According to r2SCAN, ScTaB4 (space group #191) (at the lattice parameters of ScVB4) has a density of states within about 0.2 eV of the Fermi level of 0.137 states/eV per atom, a Drude plasma energy (mean over directions) of 4.694 eV, a Drude plasma energy (in the basal plane) of 5.076 eV, a resistivity times mean free path, ρλ (mean over directions) of 18.22 10⁻¹⁶ Ω m², a resistivity times mean free path, ρλ (in the basal plane) of 15.21 10⁻¹⁶ Ω m² and a resistivity times mean free path, ρλ (along c) of 30.17 10⁻¹⁶ Ω m².
According to r2SCAN, Zr2ZnIn (space group #47) has a density of states within about 0.2 eV of the Fermi level of 0.696 states/eV per atom, a mean Fermi velocity of 3.703 10⁵ m/s, a Drude plasma energy (mean over directions) of 3.993 eV and a resistivity times mean free path, ρλ (mean over directions) of 13.84 10⁻¹⁶ Ω m².
At the HSE06 level, NbFePt2 (space group #123) (at the lattice parameters of NbZnPt2) shows a density of states within about 0.2 eV of the Fermi level of 0.528 states/eV per atom, a spin polarisation near the Fermi level of 12.37 % and a largest spin moment on one atom of 3.312 μB.
At the revTPSS level, W2MoNi (space group #123) shows a density of states within about 0.2 eV of the Fermi level of 0.791 states/eV per atom and a mean Fermi velocity of 5.425 10⁵ m/s.
At the HSE06 level, TaNi (space group #129) (+0.75% equibiaxial strain in (001)) shows a density of states within about 0.2 eV of the Fermi level of 0.414 states/eV per atom, a mean Fermi velocity of 5.617 10⁵ m/s, an energy relative to the unstrained cell of 1.691 meV/atom and a mean in-plane stress, positive in tension of 2.652 GPa.
At the r2SCAN level, Ti6ZnSn (space group #200) shows a density of states within about 0.2 eV of the Fermi level of 1.129 states/eV per atom.
At the PBEsol level, HfPd5 (space group #65) shows a density of states within about 0.2 eV of the Fermi level of 0.445 states/eV per atom.
At the LDA level, Cu3Sn (space group #194) (-2% equibiaxial strain in (0001)) (remark: doubtful) shows a density of states within about 0.2 eV of the Fermi level of 0.284 states/eV per atom and an energy relative to the unstrained cell of 6.558 meV/atom.
At the r²SCAN+rVV10 level, HfZr2Se3Te3 (space group #156) (at 1.5 GPa) shows a density of states within about 0.2 eV of the Fermi level of 0.196 states/eV per atom.
According to HISS, Ti3Al (trititanium aluminide) (space group #139) has a density of states within about 0.2 eV of the Fermi level of 0.570 states/eV per atom and a mean Fermi velocity of 3.784 10⁵ m/s.
At the HSE06 level, Zn2InN (space group P63/mmc) shows a density of states within about 0.2 eV of the Fermi level of 0.274 states/eV per atom.
At the HISS+SOC level, TiPdZnIn (space group #216) shows a density of states within about 0.2 eV of the Fermi level of 0.380 states/eV per atom and a mean Fermi velocity of 5.392 10⁵ m/s.
According to r2SCAN, Y2SiS (space group #166) has a density of states within about 0.2 eV of the Fermi level of 0.231 states/eV per atom, a mean Fermi velocity of 4.773 10⁵ m/s, a shear modulus (Hill average) of 46.34 GPa, a Young's modulus (Hill average) of 115.0 GPa, an elastic constant C11 of 123.2 GPa and an elastic constant C12 of 45.74 GPa.
At the PBEsol level, Y3GaSe2 (space group Immm) (+2% biaxial strain in the (001) plane, other dimensions held) shows a density of states within about 0.2 eV of the Fermi level of 0.242 states/eV per atom, an energy relative to the unstrained cell of 9.879 meV/atom and a mean in-plane stress, positive in tension of 3.204 GPa.
According to SOGGA, Na2MoBr6 (space group #148) (uniaxial [11-20] strain of -4.5%, laterally clamped) has a density of states within about 0.2 eV of the Fermi level of 0.584 states/eV per atom, a spin polarisation near the Fermi level of 100 % and a largest spin moment on one atom of 1.690 μB.
According to HSE06, TiAl2 (space group #11) has a density of states within about 0.2 eV of the Fermi level of 0.441 states/eV per atom.
According to PBEsol+SOC, Ir2Al3 (space group #139) has a density of states within about 0.2 eV of the Fermi level of 0.563 states/eV per atom.
According to r²SCAN+D3(BJ), Nb5Ga (space group #10) (-1.5% [100] uniaxial strain) has a density of states within about 0.2 eV of the Fermi level of 0.848 states/eV per atom.
According to r2SCAN, Pt2CuZn (space group #123) has a density of states within about 0.2 eV of the Fermi level of 0.406 states/eV per atom, a mean Fermi velocity of 6.470 10⁵ m/s, a Drude plasma energy (mean over directions) of 6.690 eV, a Drude plasma energy (in the basal plane) of 6.495 eV, a Drude plasma energy (along c) of 7.064 eV and a resistivity times mean free path, ρλ (mean over directions) of 9.646 10⁻¹⁶ Ω m².
According to optB88-vdW, CaAg3Ga2 (space group #65) (+2% (001) biaxial strain, out-of-plane dimension fixed) has a density of states within about 0.2 eV of the Fermi level of 0.370 states/eV per atom.
At the optB88-vdW level, Y2CoCuC (space group #123) shows a density of states within about 0.2 eV of the Fermi level of 0.397 states/eV per atom.
At the r²SCAN+SOC level, BaPt2As (space group I-42d) (-1% uniaxial strain along [110]) (remark: doubtful) shows a density of states within about 0.2 eV of the Fermi level of 0.308 states/eV per atom.
According to SCAN+rVV10, In2B3As2Sb3 (space group #44) has a density of states within about 0.2 eV of the Fermi level of 0.154 states/eV per atom.
At the vdW-DF3-opt1 level, Ni3Sn (space group P63/mmc) shows a density of states within about 0.2 eV of the Fermi level of 0.577 states/eV per atom.
According to HSE06, LaRhAs (space group #109) (-1.5% equibiaxial strain in (001)) has a density of states within about 0.2 eV of the Fermi level of 0.376 states/eV per atom, an energy relative to the unstrained cell of 3.522 meV/atom and a mean in-plane stress, positive in tension of -1.737 GPa.
At the HSE06 level, Mg4ScAg (space group #123) shows a density of states within about 0.2 eV of the Fermi level of 0.461 states/eV per atom.
According to LDA, FePtNi (space group #107) has a density of states within about 0.2 eV of the Fermi level of 0.862 states/eV per atom, a mean Fermi velocity of 3.789 10⁵ m/s, a spin polarisation near the Fermi level of -39.67 % and a largest spin moment on one atom of 2.643 μB.
At the r2SCAN level, FeCu2Al4 (space group #139) shows a density of states within about 0.2 eV of the Fermi level of 0.458 states/eV per atom.
At the PBEsol level, Ti3Mo3Ge2Si (space group #189) shows a density of states within about 0.2 eV of the Fermi level of 0.827 states/eV per atom, a shear modulus (Hill average) of 80.49 GPa, a Young's modulus (Hill average) of 211.3 GPa, an elastic constant C11 of 305.7 GPa, an elastic constant C12 of 155.3 GPa and an elastic constant C13 of 127.1 GPa.
At the HSE06 level, Ti3MoN4 (space group #187) (at the lattice parameters of W3MoN4) shows a density of states within about 0.2 eV of the Fermi level of 0.351 states/eV per atom.
At the BLYP level, AgCu (space group #194) shows a density of states within about 0.2 eV of the Fermi level of 0.295 states/eV per atom and a mean Fermi velocity of 8.557 10⁵ m/s.
At the PBEsol level, WC-type niobium nitride (-3% equibiaxial strain in (10-10)) shows a density of states within about 0.2 eV of the Fermi level of 0.125 states/eV per atom, a Drude plasma energy (mean over directions) of 2.451 eV, a resistivity times mean free path, ρλ (mean over directions) of 37.17 10⁻¹⁶ Ω m², an energy relative to the unstrained cell of 47.44 meV/atom and a mean in-plane stress, positive in tension of -25.05 GPa. Experiment gives NbN (Fm-3m) a plasma energy of 10.6 eV (film, ellipsometry).